{"formula": "BaSrNiSbO6", "sg": "F-43m", "xc": "PBEsol", "calculated electronic band gap [eV]": 0.00}
{"formula": "LiCo7O8", "sg": "R-3m", "xc": "PBE", "a [Å]": 5.862, "calculated density [g/cm³]": 6.176, "average nearest-neighbour interatomic distance [Å]": 2.092}
{"formula": "Cu3Au-type Cu3Pd", "expt.": "volume 12.56 Å³/atom (diffraction)", "xc": "PBE", "cell volume per atom [Å^3/atom]": 12.9}
{"formula": "Bi2Pd4ZrCa", "sg": "R-3m", "case": "+0.5% biaxial strain in the (0001) plane", "xc": "PET-MAD-S 1.6 (machine-learned potential)", "elastic strain energy [meV/atom]": 0.513, "average in-plane stress (tensile positive) [GPa]": 0.793}